Simulation summary

HSE06@PBE predicts that BaS2 in I4/mmm, #139 has a calculated band gap of 2.16 eV. In experiments on BaS2 (C2/c), the band gap is 2.72 eV (nanostructure, diffuse reflectance).

DFT-LDA predicts that InNbO4 in C2/m, #12 (fixed GaNbO4 cell) has a calculated band gap of 3.54 eV.

GGA-PBEsol gives LuRhF6 in R-3, #148 a calculated band gap of 1.91 eV.

WC predicts that TaCu3 in P4/mmm, #123 has a calculated band gap of 0.00 eV.

HSE06 hybrid DFT predicts that YZrCu2In2 in P-6m2, #187 has a calculated band gap of 0.00 eV.

HISS+SOC predicts that InGaB3As5 in Cm, #8 has a calculated band gap of 0.99 eV.

GFN1-xTB (tight binding) predicts that C in R-3m, #166 (under uniaxial strain of +2.4% in the [0001] direction) has a calculated band gap of 0.00 eV. Measurements on unstrained C (diamond, Fd-3m) find a band gap of 5.6 eV.

r²SCAN+rVV10 gives Mn2Ge in P63/mmc (+1% biaxial strain in the (0001) plane, other dimensions held) a calculated band gap of 0.00 eV.

HSE06 hybrid DFT gives Hf2ZrInC in P4/mmm a calculated band gap of 0.00 eV.

SOGGA11-X gives quartz (SiO2) in P3_221, #154 (under uniaxial strain of +1.5% in the [0001] direction) a calculated band gap of 9.58 eV. In experiments on unstrained SiO2 (hexagonal, P3121), the band gap is 8.9 eV (direct).

MS-B86bl gives Zr2N2O in C2/m a calculated band gap of 2.53 eV.

r2SCAN meta-GGA gives ZrSe2 in P2_1/m, #11 (fixed ZrS2 cell) a calculated band gap of 0.45 eV. Experimentally, unstrained ZrSe2 (1T, P-3m1) has a band gap of 1.2 eV.

DFT-LDA gives ordered Ga0.5Al0.5N in R3m, #160 a calculated band gap of 2.84 eV.

B3PW91 predicts that Al3PAsSb in C222, #21 (under uniaxial strain of -1% in the [010] direction) has a calculated band gap of 2.00 eV.

HSE06 hybrid DFT predicts that chalcopyrite CuBSe2 (uniaxially strained by -4.5% along [001], zero transverse strain) has a calculated band gap of 2.07 eV.

HLE16 predicts that Mg3Zn5S7Se in P3m1 has a calculated band gap of 3.20 eV.

HSE06 hybrid DFT predicts that ordered Zr0.5Hf0.5NbN2 in P3m1, #156 has a calculated band gap of 0.00 eV.

GGA-PBEsol gives MgCd3Zn2Se6 in P3m1, #156 (biaxial ε_∥ = +2.4%, (11-20) plane) a calculated band gap of 0.55 eV.

GGA-PBEsol predicts that Fe4Al3Si in P4/mmm, #123 has a calculated band gap of 0.00 eV.

HSE06 hybrid DFT predicts that kesterite-type Cu2ZnSnSe4 has a calculated band gap of 0.90 eV. Experiment gives it a band gap of 1.0 eV (kesterite, approximate value).

HISS+SOC gives Ta2WCO2 in Amm2, #38 a calculated band gap of 0.00 eV.

DD-RSH-CAM gives Ba3As2O8 in R-3m, #166 a calculated band gap of 8.34 eV.

DD-RSH-CAM predicts that Cd5S3Se2 in I-4m2 (+1% uniaxial strain along [001]) has a calculated band gap of 2.14 eV.

HSE06 hybrid DFT gives AgNiAu3Sn in R3m, #160 a calculated band gap of 0.00 eV.

vdW-DF-C09 predicts that CuSiO3 in Pmma, #51 (under biaxial strain of +1% in the (001) plane, other dimensions fixed) (remark: not the ground state) has a calculated band gap of 0.00 eV. Experimentally, unstrained CuSiO3 (dehydrated dioptase, R-3) has a band gap of 3.52 eV (powder, 300 K, UV-VIS reflectance).

HSE06 hybrid DFT gives Pt3Au6ZnHg2 in Cmm2 (+2% biaxial strain in the (100) plane, other dimensions held) a calculated band gap of 0.00 eV.

TASK gives AgCuGa2O4 in P-6m2, #187 (remark: doubtful: the differences between the cells may be largely numerical noise or rounding) a calculated band gap of 1.15 eV.

PBEsol+D3(BJ) gives Li2AgBiI6 in R3, #146 a calculated band gap of 2.45 eV.

HSE06 hybrid DFT gives MgCd2S2Se in Imm2, #44 a calculated band gap of 2.44 eV.

MS1 predicts that Sc2Ag4Cu2B in I4/mmm has a calculated band gap of 0.00 eV.

HSE06+D3(BJ) gives InGaS3 in Cmc2_1, #36 a calculated band gap of 2.86 eV. Measurements on InGaS3 (P61) find a band gap of 2.73 eV (imaging spectroscopic ellipsometry).

r2SCAN meta-GGA gives Pt5Cd in P4/mmm, #123 a calculated band gap of 0.00 eV.